Computed values

| formula | symmetry | case | functional | remark | result | lab value |
|---|---|---|---|---|---|---|
| Ti₈C₄O₃ | C2/m | germanium on the carbon site (Ge_C) (site 3 of 3), site fraction 1/8 | r2SCAN | - | N(E) within ~0.4 eV of EF 0.433 states/eV per atom | - |
| magnesium indium oxide | Imma | cadmium on the indium site (Cd_In) (6-fold site), site fraction 1/8 | HSE06 | - | theoretical largest energy gap near the Fermi level 1.687 eV; theoretical electronic gap between occupied and empty levels 0.227 eV; total spin magnetic moment of the cell 1 Bohr magnetons; largest atomic spin magnetic moment 0.269 Bohr magnetons | - |
| Cu3Au-type MnPt₃ | - | nickel on the manganese site (Ni_Mn), site fraction 1/8 | LDA | doubtful | N(E) within ~0.4 eV of EF 1.051 states/eV per atom; spin polarization near the Fermi level 36.26 %; total spin magnetic moment of the cell 27.87 Bohr magnetons; largest atomic spin magnetic moment 3.565 Bohr magnetons | - |
| SrRuPb₂O₆ | P2₁/c | - | r2SCAN | - | E_form -1.60 eV per atom | - |
| MgCd4S3Se2 | Cm | Hg substituting for Cd (site 4 of 4), 1 in 16 | HISS+SOC | - | theoretical largest energy gap near the Fermi level 2.422 eV; theoretical electronic gap between occupied and empty levels 2.422 eV | - |
| Zn2SnGeAs4 | I-4 | (100) surface, 5.7 Å film | HSE06 | - | electron affinity (EA) 4.69 eV | - |
| Fe₅Ge | P3̄m1 | (112̄0) surface, 6.0 Å thick | SOGGA | - | net spin moment 1.92 μ_B/atom | - |
| Cr₅Ir | P4/mmm | (110) surface, 4.0 Å thick | r2SCAN | doubtful | N(E) within ~0.2 eV of EF 0.829 states/eV per atom; spin polarization near the Fermi level 49.46 %; largest atomic spin magnetic moment 2.864 Bohr magnetons | - |
| Fe₂Co₂SiGe | Pmn2₁ | - | PBEsol | - | E_form -0.31 eV per atom | - |
| A15 Nb₃Si | - | cadmium on the silicon site (Cd_Si), site fraction 1/8 | HSE06 | - | N(E) within ~0.4 eV of EF 0.842 states/eV per atom | - |
| BaYAgS₂Se | Cmcm | neutral barium self-interstitial (Baᵢ), 36-atom supercell, referenced to the pure elements | MACE-MPA-0+D3(BJ) (machine-learned potential) | - | formation enthalpy 1.23 eV | - |
| CuCdAlS₃ | Cm | neutral vacant cadmium site (Vac_Cd), cell size N_atoms = 36 | optPBE-vdW | doubtful: the moment doesn't fit the electron count, so bands are partly filled on this k-mesh | theoretical largest energy gap near the Fermi level 1.240 eV; theoretical electronic gap between occupied and empty levels 0.000 eV | - |
| SrPSe₃ | P2₁/c | - | HSE06 | - | unit-cell parameter a 7.078 Å; b-axis lattice constant 7.886 Å; lattice parameter c 11.97 Å | a = 6.963 Å (single crystal, single-crystal X-ray diffraction, on the paper's own axes) |
| SrAu₂Sn₂ | P4/nmm | (100) surface, 9.3 Å thick | PBEsol | - | E_surf 0.71 J m⁻² | - |
| Cd₄SSe₂Te | Amm2 | neutral tellurium on the sulfur site (Te_S), cell size N_atoms = 32 | HSE06 | - | theoretical largest energy gap near the Fermi level 1.190 eV; theoretical electronic gap between occupied and empty levels 1.190 eV | - |
| Heusler GdPd₂In | - | (110) surface, 4.8 Å thick | HISS | - | theoretical bandgap 0.00 eV | - |
| TiCu₇Al₅ | C2 | silicon on the aluminum site (Si_Al) (next to 6 Cu), site fraction 1/10 | MACE-MPA-0 (machine-learned potential) | - | substitution energy 0.04 eV | - |
| CsRbO2Cl | Cm | (010) surface, 4.9 Å film | r²SCAN+D3(BJ) | doubtful: the reference from which the result counts may be unsound | E_surf 0.24 J m⁻² | - |
| α-cristobalite GeO2 | P41212 | neutral H interstitial, 24-atom cell | r2SCAN | - | largest displacement of a host atom 0.304 Å | - |
| CaInAs | P4/nmm | (110) surface, 11.7 Å thick | HSE06 | doubtful: it includes the strain energy of another functional's geometry | E_surf 0.39 J m⁻² | - |
| defect stannite zinc gallium selenide | - | neutral gallium self-interstitial (Gaᵢ), 35-atom supercell, referenced to the pure elements | LDA | doubtful: it includes the strain energy of another functional's geometry | formation enthalpy 1.85 eV | - |
| MnFe₄PtNi₂ | Cm | (010) surface, 6.8 Å thick | optPBE-vdW | - | theoretical bandgap 0.00 eV | - |
| Sc2Pt8As | P4/mmm | P substituting for As, 1 in 4 | r2SCAN | - | unit-cell parameter a 3.980 Å; lattice parameter c 11.07 Å; average bond length at the dopant site (8 nearest neighbors) 2.471 Å; atomic volume change ΔΩ/Ω0 -0.674 % | - |
| TiRh₅Ga₄ | P4/mmm | (110) surface, 8.3 Å thick | PBEsol | - | vacuum work function 4.76 eV | - |
| BaTa₂Se₅S | Cm | - | HSE06 | - | hole eff. mass (directional harmonic avg.) 0.431 m₀ | - |
| In₅As₂Sb₃ | R3̄m | - | PBEsol | - | bulk modulus 61 GPa | - |
| Ca₂Pd₃Au | R3̄m | neutral vacant calcium site (Vac_Ca), 24-atom supercell, referenced to the pure elements | PBEsol | - | formation enthalpy 2.16 eV | - |
| SnPtO₄ | Cmmm | (100) surface, 6.5 Å thick | HSE06 | - | IP 7.67 eV | - |
| Pd₃Zn₂O₈ | C2/m | - | PBEsol | - | hole eff. mass (directional harmonic avg.) 2.797 m₀ | - |
| K₂PuCl₆ | C2/m | (001) surface, 12.0 Å thick | HSE06 | - | largest atomic spin magnetic moment 3.951 Bohr magnetons | - |
| HfNi₅RuZn | Amm2 | - | MACE-MPA-0 (machine-learned potential) | - | E_form -0.21 eV per atom | - |
| B₄PAs₂Sb | Cm | - | r2SCAN | - | unit-cell parameter a 11.32 Å; b-axis lattice constant 3.417 Å; lattice parameter c 5.942 Å | - |